Calculated properties

## AgReO4 in I41/a
DFT-PBEsol results
V/N: 13.6 A^3/atom
measured: volume = 14.18 Å³/atom (297 K, diffraction)

## TiTaGe2 in R-3m
DFT-PBE results
V/N: 17.8 A^3/atom